compound, symmetry, system, experiment, method, remark, result
trigonal PbSi2CGe2, P3m1, -, -, DFT-r2SCAN, -, density of states within about 0.2 eV of the Fermi level 0.261 states/eV per atom
zinc blende Sn0.5Ge0.5, -, -, -, DFT-PBE, -, volume 30 Å³/atom
tetragonal SrPbTi2O6, P4/mmm, (001)-plane biaxial strain: +2.25%, -, DFT-PBEsol, -, lowest optical phonon at the zone centre (negative if imaginary) -214.9 cm⁻¹
monoclinic ScCu2InO4, P2/m, -, -, SevenNet-0 (machine-learned potential), -, volume 14 Å³/atom
tetragonal Pb2FeNbO6, P4/mmm, -, -, DFT-PBE, -, net magnetic moment 0.4 μB/atom
CaZrO3, P4mm, -, CaZrO3 (Pm-3m): volume 12.99 Å³/atom (diffraction), DFT-PBE, -, volume 14 Å³/atom
tetragonal SmY, P4/mmm, -, -, PET-OMat-S (machine-learned potential), -, volume 33 Å³/atom
tetragonal HfZr2TiO8, P-4m2, pressure: 16 GPa, -, DFT-r2SCAN, -, volume 10 Å³/atom
BaAl2HfO6, P4/mmm, -, -, r2SCAN+rVV10, -, mean electron effective mass 0.57 m_e
orthorhombic MnVO4, Cmmm, (001)-plane biaxial strain: +2%, -, DFT-r2SCAN, -, density of states within about 0.2 eV of the Fermi level 0.276 states/eV per atom; spin polarisation near the Fermi level 99.90 %; largest spin moment on one atom 3.136 μB
trigonal Hf2Zr3TaN6, P3m1, "under biaxial strain of -4.5% in the (0001) plane, other dimensions fixed", -, AM05, -, "density of states within about 0.4 eV of the Fermi level 0.284 states/eV per atom; energy relative to the unstrained cell 108.5 meV/atom; mean in-plane stress, positive in tension -37.51 GPa"
trigonal ordered AlSe0.75S0.25, P3m1, under uniaxial strain of +1% in the [11-20] direction, -, PBE+D3(BJ), -, mean transverse strain -0.227 %
ZnInAlO4, Imma, "-4.5% uniaxial strain along [010], other dimensions held", -, DFT-r2SCAN, doubtful, hole mass (harmonic mean over directions) 1.371 m_e; energy relative to the unstrained cell 21.75 meV/atom
cubic SrCaScGeO6, F-43m, -, -, DFT-PBE, -, density of states within about 0.2 eV of the Fermi level 0.473 states/eV per atom
Pb2ZnSe3, P-3m1, on the lattice of Pb2CdSe3, -, PET-MAD-S 1.6 (machine-learned potential), -, elastic constant C11 31.59 GPa; elastic constant C12 66.27 GPa; elastic constant C13 31.38 GPa; elastic constant C33 76.02 GPa; elastic constant C44 10.45 GPa
WReS4, -, "2D sheet, uniaxially strained by -1% along a shortest lattice vector", -, DFT-PBEsol, -, "density of states within about 0.2 eV of the Fermi level 0.452 states/eV per atom; energy relative to the unstrained cell 0.974 meV/atom; uniaxial stress, positive in tension -1.055 N/m"